Calculated properties

With PBEsol, we obtain for CaCO3-IIIb in P-1 a volume per atom of 12.0 Å³/atom. In experiments on CaCO3 (R-3c), the volume is 12.26 Å³/atom (diffraction). Calculations on ZnSbTe$_{2}$Cl in C2/m with HISS yield a volume per atom of 29.3 Å³/atom. Calculations on Zr$_{3}$Pt$_{2}$NiGe$_{3}$ in Imm2 with HSE06 yield a volume per atom of 18.5 Å³/atom. Calculations on Sr$_{4}$MgLa in Amm2 with SevenNet-l3i5 (machine-learned potential) yield a volume per atom of 44.9 Å³/atom.